Simulation summary

At the r2SCAN level, GaN2PZr4 (P-6m2) shows a volume of 16 Å³/atom. At the r2SCAN level, Al2Sn2Y3 (Immm) shows a volume of 25 Å³/atom. At the r2SCAN level, B2CaRu2 (C2/c) shows a volume of 14 Å³/atom. At the r2SCAN level, GaS3Sc (Pnma) shows a volume of 23 Å³/atom. At the r2SCAN level, CdLi2S4U (P2/m) shows a volume of 20 Å³/atom. According to r²SCAN+rVV10, C12H8Cl2N2O4S (P-1) has a volume of 12 Å³/atom. According to r²SCAN+U, Co2O5Sr2 (P4/mmm) has a volume of 12 Å³/atom. Experiment gives Co2O5Sr2 (Ima2) a volume of 13.36 Å³/atom (diffraction). At the r²SCAN+U+rVV10 level, HgMnI2 (R-3m) shows a volume of 35 Å³/atom. According to r2SCAN, Sr2CaMg2 (P21/m) has a volume of 40 Å³/atom. At the r2SCAN level, CsIrO8P2 (C2/m) shows a volume of 15 Å³/atom. At the r2SCAN level, PSc4SiTe2 (P2/m) shows a volume of 23 Å³/atom. According to r²SCAN+rVV10, CeDy2S6Tl3 (C2/m) has a volume of 26 Å³/atom. According to r2SCAN, ordered Sc3SbTe1.5Se0.5 (C2/m) has a volume of 25 Å³/atom. According to r2SCAN, Co2La2Zn3 (C2/m) has a volume of 19 Å³/atom. At the r²SCAN+rVV10 level, AgBa2Pt3Sb4 (P-4m2) shows a volume of 24 Å³/atom. According to r2SCAN, Ti8CN4 (P-4m2) has a volume of 12 Å³/atom. According to r2SCAN, Au3Mg2Y3 (P6_3/mcm) has a volume of 23 Å³/atom. According to r²SCAN+rVV10, P6Pm2Sr3U (C2/m) has a volume of 26 Å³/atom. According to r²SCAN+U+rVV10, BeCoI4 (I-4) has a volume of 34 Å³/atom. At the r2SCAN level, Cu2IrZr3 (Cmmm) shows a volume of 18 Å³/atom. According to r²SCAN+rVV10, C8H8OS2 (P2_1) has a volume of 10 Å³/atom. Experiment gives C8H8OS2 (P21) a volume of 10.84 Å³/atom (300 K, diffraction). At the r²SCAN+rVV10 level, Ag2Br4Ge (Fdd2) shows a volume of 27 Å³/atom. According to r2SCAN, NTaW (P4/nmm) has a volume of 12 Å³/atom. At the r2SCAN level, Y2OSe2 (Pnma) shows a volume of 22 Å³/atom. According to r2SCAN, Ga2LaNiPd (P4/nmm) has a volume of 18 Å³/atom. At the r²SCAN+rVV10 level, AgSe5Sn4 (I4/m) shows a volume of 25 Å³/atom. According to r²SCAN+rVV10, C36H20N10O10Pb2 (P-1) has a volume of 10 Å³/atom. According to r2SCAN, ErO2ScSe (P2_1/m) has a volume of 17 Å³/atom. At the r²SCAN+rVV10 level, AcS4Sr2Tl (P2/m) shows a volume of 29 Å³/atom. At the r2SCAN level, MnO8RbSe2 (P-1) shows a volume of 16 Å³/atom. At the r²SCAN+rVV10 level, As4Ca2PaPu (P2/m) shows a volume of 26 Å³/atom. At the r2SCAN level, BaMgSr2 (I4/mmm) shows a volume of 49 Å³/atom.